First-principles data

At the DFT-LDA level, the hexagonal Sn3 Zr5 (11$\bar{2}$2) surface in P6$_3$/mcm, No. 193 shows a surface energy per unit area of 1.77 J/m².
According to r2SCAN meta-GGA, the cubic Ga16 Hf6 Rh7 (210) surface in Fm$\bar{3}$m, No. 225 has a surface energy per unit area of 1.64 J/m².
At the r2SCAN+rVV10 level, monoclinic Bi2 In4 Se9 in P2$_1$/m, No. 11 shows a crystallographic density D$_x$ of 6.47 g/cm^3, an E$_{hull}$ (compound itself excluded from the hull) of 1 meV/atom and an atomization energy per atom of 3.26 eV/atom.
According to r2SCAN+U, the orthorhombic Gd4 Mo4 O11 (010) surface in Pbam, No. 55 (remark: with the H2O split) has an adsorption energy E$_{ads}$ of H$_2$O on a surface metal or metalloid cation of -2.04 eV and a ΔΔE_ads(H$_2$O − NH$_3$) at a metal/metalloid ion site of -0.61 eV.
At the r2SCAN meta-GGA level, WIr2 in Pnma shows a shear modulus of 209 GPa and an E of 527 GPa.
At the r2SCAN meta-GGA level, orthorhombic BeCr$_2$O$_4$ (beryllium chromite) in Pnma, No. 62 shows a V/N of 9.0 A^3/atom.
According to r2SCAN+rVV10, monoclinic Ag16 Ir1 Se8 Sn7 Te16 in Pm, No. 6 has a theoretical bandgap of 0.00 eV.
At the r2SCAN+rVV10 level, Ac(CN2)Cl in P21/m shows a K$_0$ of 79 GPa.
According to r2SCAN meta-GGA, NbBO4 in I41/amd has a Fröhlich polaron coupling constant α$_e$ of conduction-band electrons of 3.54, a hole Fröhlich coupling constant α of 2.08, a large hole polaron binding energy of 209.7 meV, a m$_{pol}$* (large hole polaron) of 2.983 m0, an ε$_∞$ (polaron model input) of 5.46 and a static dielectric constant used in the polaron calculation of 16.8.
According to r2SCAN meta-GGA, monoclinic B1 Cd30 Hg6 O36 in Cm, No. 8 (non-spin-polarized) has a ΔH$_f$ of -1.08 eV/atom.
According to r2SCAN+U, trigonal F6 Ni2 Pb1 in P$\bar{3}$1m, No. 162 has a ΔH$_f$ of -2.39 eV/atom.
According to r2SCAN+rVV10, kesterite Ag$_2$ZnSiSe$_4$ has a V/N of 23.7 A^3/atom.
At the r2SCAN meta-GGA level, a neutral oxygen monovacancy (V$_{\mathrm{O}}$) in cubic Ir6 O19 Sr4 in I23, No. 197 (O-rich chemical potentials) shows a formation energy of 1.06 eV.
At the G0W0@HSE06 level, Ag2TeS3 in Cc (start: HSE06) shows a lowest direct HSE06+G0W0 bandgap of 2.15 eV and a difference between the lowest direct and fundamental band gaps (E$_{dir}$ − E$_g$) from G₀W₀ on top of HSE06 of 0.00 eV.
According to r2SCAN+rVV10, the rhombohedral Ag3 Pm1 Te3 (0001) surface in R$\bar{3}$, No. 148 has a surface energy per unit area of 0.55 J/m².
According to HSE06 hybrid DFT, orthorhombic In1 S3 Y1 in P2$_1$2$_1$2$_1$, No. 19 has a theoretical bandgap of 2.68 eV.
At the r2SCAN meta-GGA level, orthorhombic Ca4 Pt1 Zn3 in Pmm2, No. 25 shows a V/N of 25.2 A^3/atom.
According to r2SCAN meta-GGA, CsCl-type LiTl has a crystallographic density D$_x$ of 8.57 g/cm^3, an E$_{hull}$ (compound itself excluded from the hull) of -26 meV/atom, an atomization energy per atom of 2.08 eV/atom and a density of states at the Fermi level of 0.33 per eV per atom.
According to r2SCAN meta-GGA, monoclinic Ga$_2$Te$_5$ (digallium pentatelluride) in C2/m, No. 12 has a V/N of 35.1 A^3/atom.
At the r2SCANh level, monoclinic Al35 As18 P18 V1 in Pm, No. 6 shows a crystallographic density D$_x$ of 3.10 g/cm^3 and an E$_{hull}$ (compound itself excluded from the hull) of 26 meV/atom.
At the HSE06, as a correction to r2SCAN+rVV10 level, the (110) surface of zinc-blende GaAs in F-43m shows an ionization potential from the HSE06 hybrid functional of 5.28 eV and an electron affinity χ calculated with HSE06 of 3.84 eV. In experiments on it, the ionisation energy is 5.5 eV (zinc blende, single crystal, (110) face, cleaved in UHV) and the electron affinity is 4.07 eV (single crystal, (110) face, photoelectric threshold minus gap).
According to r2SCAN meta-GGA, the tetragonal Fe4 Ge7 Zr4 (100) surface in I4/mmm, No. 139 (remark: on the Ge side of (100), with the saddle 0.78 eV below the gas) has a r2SCAN activation energy for H$_2$O dissociation from the gas phase of 0.00 eV.
According to r2SCAN+U, triclinic Cr1 F24 Ti7 in P$\bar{1}$, No. 2 has a K$_0$ of 21 GPa.
At the r2SCAN meta-GGA level, interstitial F in InZr4N3 in P63/mmc shows a F binding energy (one added atom) of 2.59 eV, a relaxation volume of one F interstitial of 8.1 Å^3 and a F-induced change in net cell magnetic moment (one atom added) of 0.00 Bohr magnetons.
At the r2SCAN+U level, olivine lithium manganese arsenate shows a crystallographic density D$_x$ of 4.10 g/cm^3 and an E$_{hull}$ (compound itself excluded from the hull) of -5 meV/atom.
At the r2SCAN+rVV10 level, monoclinic La4 Te7 Y1 in Cm, No. 8 shows a ΔH$_f$ of -1.81 eV/atom.
According to RPBE, HfZrO in P21/c (remark: +1.06 eV on another face) has a difference in adsorption energy (H minus OH) calculated with the RPBE functional of 1.26 eV.
At the r2SCANh level, wurtzite-stannite copper cadmium germanium sulfide shows a theoretical bandgap of 1.55 eV. As measured, it has a band gap of 2.05 eV (orthorhombic wurtzite-like, quoted from earlier experiment).
According to r2SCAN meta-GGA, the perovskite strontium hafnium sulfide (001) surface in Pnma, No. 62 has a surface energy per unit area of 0.67 J/m².
At the r2SCAN meta-GGA level, triclinic Ca7 F48 In1 Nb8 in P$\bar{1}$, No. 2 shows a K$_0$ of 6 GPa.
According to DFT (PBEsol), rhombohedral N3 Y4 in R$\bar{3}$m, No. 166 has a K$_0$ of 115 GPa.
According to r2SCAN meta-GGA, hexagonal Al2 Ir3 La1 in P6/mmm, No. 191 has a ΔH$_f$ of -0.92 eV/atom.